DFT results

crystal  symmetry  lab value  functional  cell volume per atom [Å³ per atom]
barite (BaSO4)  -  volume 14.44 Å³/atom (293 K, diffraction)  DFT (PBEsol)  14.2
cubic Mg7 Mn1 O8  Fm-3m, No. 225  -  r2SCAN+U  9.5
tetragonal S2 Si1  P4_2/nmc, No. 137  S2 Si1 (I-42d): volume 21.34 Å³/atom (diffraction)  HSE06+D3  20.0
tetragonal Ba8 O6 Sn1  I4/mmm, No. 139  -  DFT (r2SCAN)  25.8